First-principles data

compound, space group, case, theory, result, lab value
Fe(SCN)2, C2/m, -, r2SCAN+rVV10, cell volume per atom 16.4 Å³/atom, "volume = 16.92 Å³/atom (10 K, diffraction)"
SrAu, Pm-3m, -, r2SCAN+rVV10, volumetric mass density 8.77 g/cm3; E_coh 3.61 eV atom⁻¹; DOS at the Fermi level 0.658 per eV per atom, -
AuSbS3, P2_1/m, -, r2SCAN+rVV10, volumetric mass density 6.09 g/cm3; energy relative to competing phases 20 meV per atom; E_coh 3.34 eV atom⁻¹, -
Fe12ThO20, F23, -, r2SCAN+U, heat of formation -1.72 eV atom⁻¹, -
LaZnO2, P4/nmm, -, r2SCAN meta-GGA, heat of formation -2.63 eV atom⁻¹, -
Hf2Ti3C4(31-2) slab, C2/m, -, r2SCAN meta-GGA, electron work function 3.62 eV, -
Cr6CoGa3, P4/mmm, "double counting: fixed, bands: pbesol, kelvin: 600", "PBEsol+DMFT at 600 K with a fixed double counting, paramagnetic", charge gap of the paramagnetic DMFT solution 0.0 eV; DMFT mass enhancement 2.40; electronic specific heat coefficient γ per formula unit from dynamical mean-field theory 91.5 mJ/(mol K²); largest PM-state long-lived site magnetic moment along one axis calculated with DMFT 1.35 μB; largest unscreened (instantaneous) local moment along one axis within DMFT 2.46 μB, -
MgAu2Al, Fm-3m, -, r2SCAN meta-GGA, upper edge of the occupied d band -4.04 eV, -
MnRhTe, F-43m, -, r2SCAN meta-GGA, net magnetic moment μ 1.37 Bohr magnetons per atom, -
SrMnAsF, P4/nmm, -, r2SCAN+U, volumetric mass density 4.92 g/cm3, -
AlO(NO3), Pcca, -, r2SCAN+rVV10, heat of formation -1.48 eV atom⁻¹, -
MgV2O4, I4_1/a, -, r2SCAN+U, stabilization energy of the best altermagnetic state over the best non-altermagnetic state -2.5 meV per magnetic atom, -
Sm2Au9Al14, I4/mmm, -, r2SCAN meta-GGA, energy relative to competing phases 6 meV per atom, -
ArSe2, R-3, -, r2SCAN+rVV10, heat of formation 0.07 eV atom⁻¹, -
YF3, Pm-3m, -, r2SCAN meta-GGA, volumetric mass density 2.94 g/cm3; E_coh 6.06 eV atom⁻¹, "YF3 (Pnma): density = 5.07 g/cm³, cohesive energy = 6.14 eV per atom (heats of formation)"
Co2Te3, R-3, -, GGA-PBEsol, maximum local magnetic moment 0.48 μB; μ_0M_s 0.05 T; magnitude of the spin polarisation of the Fermi-level density of states 34 %; magnetic energy difference ΔE = E_other − E_FM (lowest-energy other order) 5 meV per magnetic atom, -